Simulation summary

[BEEF-vdW] trigonal Be2SrP2 (space group P-3m1): theoretical smallest direct gap = 1.230 eV
[HSE06] Cs2NaAuO (space group P4/mmm): theoretical smallest direct gap = 1.708 eV
[PBE0] wurtzite aluminum nitride, -2.25% (11-20) biaxial strain, out-of-plane dimension fixed: theoretical smallest direct gap = 6.710 eV [observed: unstrained AlN (2H, P63mc): band gap 6.2 eV (direct)]
[DD-RSH-CAM] MgCd2WO6 (space group R3), at 5 GPa: theoretical smallest direct gap = 5.182 eV
[HSEsol] triclinic ZnTiO3 (zinc metatitanate) (space group P-1), +2% (001) biaxial strain, out-of-plane dimension fixed: theoretical smallest direct gap = 4.920 eV [observed: unstrained ZnTiO3 (R-3): band gap 3.06 eV]
[LDA] Na2ZnHfSeS3 (space group Cm): theoretical smallest direct gap = 1.780 eV
[vdW-DF-C09] PNO (space group Cc): theoretical smallest direct gap = 5.482 eV
[optB86b-vdW] m-lanthanum niobate, +1% (010) biaxial strain: theoretical smallest direct gap = 3.897 eV [observed: unstrained LaNbO4 (monoclinic fergusonite, C2/c): band gap 4.35 eV (powder, UV-vis diffuse reflectance)]
[HSE06] Sr2Ag2AsPO8 (space group Amm2), -2% uniaxial strain along [010]: theoretical smallest direct gap = 4.108 eV
[r2SCANh] AgScSe2 (space group I-42d), on the lattice of AgInSe2: theoretical smallest direct gap = 2.894 eV
[WC] orthorhombic ordered Sc0.25Al0.75N (space group Amm2), uniaxially strained by -2.4% along [010]: theoretical smallest direct gap = 3.097 eV
[WC] orthorhombic B4P3Sb (space group Amm2): theoretical smallest direct gap = 0.557 eV
[HISS] wolframite InTaO4 (space group P2/c), +1% uniaxial strain along [010], other dimensions held: theoretical smallest direct gap = 6.376 eV
[AM05] rhombohedral Zn2Hg2CdS5 (space group R3m): theoretical smallest direct gap = 0.490 eV
[r2SCANh] InAl4Sb5 (space group Imm2), +3% biaxial strain in the (001) plane: theoretical smallest direct gap = 1.542 eV
[r2SCAN] tetragonal InSc2N3 (space group I4/mmm), +0.75% (001) biaxial strain: theoretical smallest direct gap = 0.980 eV
[PBEsol] rhombohedral SnNa2GeCl6 (space group R3), using the Na2SnGeBr6 cell parameters: theoretical smallest direct gap = 3.497 eV
[r2SCAN+D3(BJ)] orthorhombic In2Al2PAsSb2 (space group Fmm2), uniaxially strained by +1% along [100]: theoretical smallest direct gap = 0.737 eV
[LC-ωPBE] rhombohedral NaPSe2 (space group R-3m), using the NaAsSe2 cell parameters: theoretical smallest direct gap = 5.614 eV
[SCAN] tetragonal ordered AlP0.8As0.2 (space group I-4m2), uniaxially strained by -2.4% along [100]: theoretical smallest direct gap = 1.812 eV
[rVV10] tetragonal BeSe (beryllium selenide) (space group P4/nmm), uniaxially strained by +0.5% along [100]: theoretical smallest direct gap = 2.595 eV [observed: unstrained BeSe (zincblende, F-43m): smallest direct gap 5.5 eV (direct gap at zone centre)]
[LDA] monoclinic BiHgOS (space group C2): theoretical smallest direct gap = 1.793 eV
[HISS] orthorhombic ZnCd2STe2 (space group Imm2): theoretical smallest direct gap = 1.778 eV
[AK13] Ag2SiS3 (space group C2/c): theoretical smallest direct gap = 2.210 eV
[r2SCANh] LiPbNO (space group R3m), on the lattice of LiGeNO: theoretical smallest direct gap = 0.973 eV
[PBEsol] orthorhombic Zn2MgS2Te (space group Imm2), uniaxially strained by -0.8% along [100]: theoretical smallest direct gap = 1.161 eV
[r2SCAN] bct silicon (space group I4/mmm), P = 2 GPa: theoretical smallest direct gap = 0.534 eV [observed: Si (diamond, Fd-3m) at ambient pressure: smallest direct gap 3.4 eV (approximate)]
[HSE06] rhombohedral CaGeIn4Se8 (space group R3m), using the CaGeIn4S8 cell parameters (remark: doubtful: a control may not isolate what it is meant to, or may not be quite as described): theoretical smallest direct gap = 1.079 eV
[PBEsol+D3] orthorhombic LaGeN2F (space group Cmcm), uniaxially strained by -0.8% along [100]: theoretical smallest direct gap = 1.236 eV
[HSE06] rhombohedral KFrF2 (space group R-3m), -3.6% (0001) biaxial strain, out-of-plane dimension fixed: theoretical smallest direct gap = 7.326 eV
[TASK] triclinic Ag3CuSi2Se6 (space group P1): theoretical smallest direct gap = 1.679 eV
[HSE06] trigonal AlGa2As3 (space group P3m1), +2.4% (0001) biaxial strain: theoretical smallest direct gap = 1.104 eV, energy relative to the unstrained structure = 13.67 meV per atom, direction-averaged in-plane stress σip (positive for tension) = 3.812 GPa